## InPtTiZn [F-43m]
DFT-HSE06 results
remark: without LO-TO splitting
highest zone-center phonon frequency: 190 cm-1

## AsGeLaRu2 [I4mm]
PET-OMat-S (machine-learned potential) results
remark: without LO-TO splitting
highest zone-center phonon frequency: 268 cm-1

## CoIrNbRu [Pmmm], (001) in-plane biaxial strain of +0.8%
DFT-PBEsol results
remark: without LO-TO splitting
highest zone-center phonon frequency: 207 cm-1

## CsNa2Sb [R-3m]
DFT-PBEsol results
remark: without LO-TO splitting
highest zone-center phonon frequency: 177 cm-1

## InSTe [Cmcm], under 1.5 GPa pressure
DFT-PBEsol results
remark: without LO-TO splitting
highest zone-center phonon frequency: 246 cm-1

## O4Sc2Zn [R3m], under 4 GPa pressure
DFT-PBEsol results
remark: without LO-TO splitting
highest zone-center phonon frequency: 681 cm-1

## As3Ga2In2P [R3m], (10-10) in-plane biaxial strain of +3%
DFT-PBEsol results
remark: without LO-TO splitting
highest zone-center phonon frequency: 301 cm-1

## K2PbTe4Zr [P2/m]
DFT-r2SCAN results
remark: without LO-TO splitting
highest zone-center phonon frequency: 165 cm-1

## CoIn [Pm-3m]
MACE-MPA-0 (machine-learned potential) results
remark: without LO-TO splitting
highest zone-center phonon frequency: 181 cm-1

## HfCl4 (hafnium(IV) chloride) [I-42m]
PET-OMAD-S+D3(BJ) (machine-learned potential) results
remark: without LO-TO splitting
highest zone-center phonon frequency: 383 cm-1

## AgBr4Cu2K [I222]
DFT-PBEsol results
remark: without LO-TO splitting
highest zone-center phonon frequency: 300 cm-1

## Al2AsSb [R3m]
DFT-r2SCAN results
remark: without LO-TO splitting
highest zone-center phonon frequency: 361 cm-1

## AsCuTe [Pnma]
DFT-PBEsol results
remark: without LO-TO splitting
highest zone-center phonon frequency: 247 cm-1

## Ni2SnZr2 [Cmmm]
DFT-r2SCAN results
remark: without LO-TO splitting
highest zone-center phonon frequency: 251 cm-1

## Ga2N3ScZr6 [C2/m]
MACE-MPA-0 (machine-learned potential) results
remark: without LO-TO splitting
highest zone-center phonon frequency: 472 cm-1

## AlPd2 [Cmc21]
DFT-r2SCAN results
remark: without LO-TO splitting
highest zone-center phonon frequency: 343 cm-1

## HfLiNi [I4mm]
PET-OMat-S (machine-learned potential) results
remark: without LO-TO splitting
highest zone-center phonon frequency: 499 cm-1

## SrGa2O4 (strontium gallate) [Pnma]
MACE-MPA-0 (machine-learned potential) results
remark: without LO-TO splitting
highest zone-center phonon frequency: 593 cm-1

## GeSb2Te4 (GST-124) [R3m], sheared by +2.25% between the [1-100] and [0001] axes
r²SCAN+rVV10 results
remark: without LO-TO splitting
highest zone-center phonon frequency: 186 cm-1
expt.: GeSb2Te4 (alloy, R-3m): highest zone-centre phonon = 172.5 cm⁻¹ (film, Raman scattering at 633 nm)

## MoO2 (molybdenum(IV) oxide) [R3m]
DFT (LDA) results
remark: without LO-TO splitting
highest zone-center phonon frequency: 732 cm-1
expt.: MoO2 (monoclinic, P21/c): highest zone-centre phonon = 740 cm⁻¹ (film, Raman spectroscopy)

## BaTlO6I [P312]
DFT-r2SCAN results
remark: without LO-TO splitting
highest zone-center phonon frequency: 687 cm-1

## AlMgPt2Sr [I-4m2]
DFT-r2SCAN results
remark: without LO-TO splitting
highest zone-center phonon frequency: 310 cm-1

## CGaHf2 [R-3m], under uniaxial strain of +1.5% in the [11-20] direction, other dimensions fixed
DFT-PBEsol results
remark: without LO-TO splitting
highest zone-center phonon frequency: 604 cm-1

## Cd2MgTe4Zn [R3m]
DFT-HSE06 results
remark: without LO-TO splitting
highest zone-center phonon frequency: 268 cm-1